First-principles data

With DFT (r2SCAN), we obtain for Al₃OsLu₂ (space group P6₃/mmc) a formation energy from the elements of -0.49 eV atom⁻¹.
Calculations on ZrSiS (space group P4/nmm) with DFT (PBEsol) yield a formation energy from the elements of -1.34 eV atom⁻¹.
Calculations on Be₂Ni₃ (space group R3̄m) with DFT (PBEsol) yield a formation energy from the elements of -0.36 eV atom⁻¹.
When NbNaO3 (Pbcm) is measured, the formation enthalpy is -1315.9 kJ/mol (298 K). With DFT (r2SCAN), we obtain for ilmenite-type NbNaO₃ (space group R3̄) a formation energy from the elements of -2.74 eV atom⁻¹.
With r2SCAN+rVV10, we obtain for CuSr₂Si (space group R3m) a formation energy from the elements of -0.34 eV atom⁻¹.
When OsSi (P213) is measured, the formation enthalpy is -65.2 kJ/mol (298 K). With DFT (r2SCAN), we obtain for FeSi-type OsSi (space group P2₁3) (non-spin-polarized) a formation energy from the elements of -0.38 eV atom⁻¹.
Calculations on NbNa₂KS₄ (space group P4̄2₁c) with r2SCAN+rVV10 yield a formation energy from the elements of -1.38 eV atom⁻¹.
With DFT (r2SCAN), we obtain for Ti₁₆C₅N₃ (space group Cm) a formation energy from the elements of -0.99 eV atom⁻¹.
With DFT (r2SCAN), we obtain for HgZn17PdTe18 (space group Pmn21) a formation energy from the elements of -0.51 eV atom⁻¹.
Calculations on Ca₄Ba₃H₁₂BrCl (space group P6̄) with DFT (r2SCAN) yield a formation energy from the elements of -0.92 eV atom⁻¹.
Calculations on Cs3Bi7O9Te3 (space group P63cm) with DFT (r2SCAN) yield a formation energy from the elements of -1.12 eV atom⁻¹.
With r2SCAN+rVV10, we obtain for AlKTeSe (space group C2/c) a formation energy from the elements of -1.15 eV atom⁻¹.
Calculations on IrGa₁₄Bi₈TlO₃₆ (space group P2) with r2SCANh yield a formation energy from the elements of -1.71 eV atom⁻¹.
With DFT (r2SCAN), we obtain for TcSr₂LiO₆ (space group I4/m) a formation energy from the elements of -2.39 eV atom⁻¹.
Calculations on Zn₂₃GeMo₈N₃₂ (space group Cm) with r2SCANh yield a formation energy from the elements of -0.32 eV atom⁻¹.
Calculations on Ba₃₁O₃₁HBr (space group P1) with PBE0 yield a formation energy from the elements of -2.54 eV atom⁻¹.
Calculations on Mg5Sc10Zr2Te21Se3 (space group P3m1) (no spin) with r2SCAN+rVV10 yield a formation energy from the elements of -1.32 eV atom⁻¹.
Calculations on SrTeO₃ (space group P2₁/c) with DFT (r2SCAN) yield a formation energy from the elements of -2.11 eV atom⁻¹.
With DFT (r2SCAN), we obtain for AlKOS (space group Cmce) a formation energy from the elements of -2.16 eV atom⁻¹.
Calculations on Li₉Na₂CsSi₁₂O₃₀ (space group P1̄) with r2SCAN+rVV10 yield a formation energy from the elements of -2.80 eV atom⁻¹.
Calculations on K5Mn2O8(O2)2 (space group P-1) with DFT (r2SCAN) yield a formation energy from the elements of -1.48 eV atom⁻¹.
With r2SCAN+rVV10, we obtain for Ac4TeSeS4 (space group P2/m) a formation energy from the elements of -2.42 eV atom⁻¹.
Calculations on Cs2GaAlSe4 (space group C2) with DFT (r2SCAN) yield a formation energy from the elements of -1.28 eV atom⁻¹.
Calculations on ThB₂O₅ (space group Pmn2₁) with hybrid DFT (HSE06) yield a formation energy from the elements of -3.05 eV atom⁻¹.
With r2SCAN+U, we obtain for MnFe₂HfSbP₆O₂₄ (space group P1) a formation energy from the elements of -2.38 eV atom⁻¹.
As measured, Cu2TlTe2 (I4/mmm) has a formation enthalpy of -94.31 kJ/mol (298 K, EMF of concentration cells). Calculations on Cu₂TlTe₂ (space group I4/mmm) with DFT (r2SCAN) yield a formation energy from the elements of -0.19 eV atom⁻¹.
Calculations on Ir₂GaO₆ (space group Cmmm) with DFT (r2SCAN) yield a formation energy from the elements of -1.20 eV atom⁻¹.
With r2SCAN+rVV10, we obtain for KTh2O2 (space group I4/mmm) a formation energy from the elements of -2.00 eV atom⁻¹.
Calculations on FeSiN2 (space group Cc) with DFT (r2SCAN) yield a formation energy from the elements of -0.73 eV atom⁻¹.
Calculations on Hf2(OH)2C (space group R-3m) with r2SCAN+D4 yield a formation energy from the elements of -1.55 eV atom⁻¹.
Calculations on AlSr₃LiSb₂Se₂ (space group P2₁/c) with DFT (r2SCAN) yield a formation energy from the elements of -1.51 eV atom⁻¹.
Calculations on ScLuSb₂ (space group P4/mmm) with r2SCAN+rVV10 yield a formation energy from the elements of -1.16 eV atom⁻¹.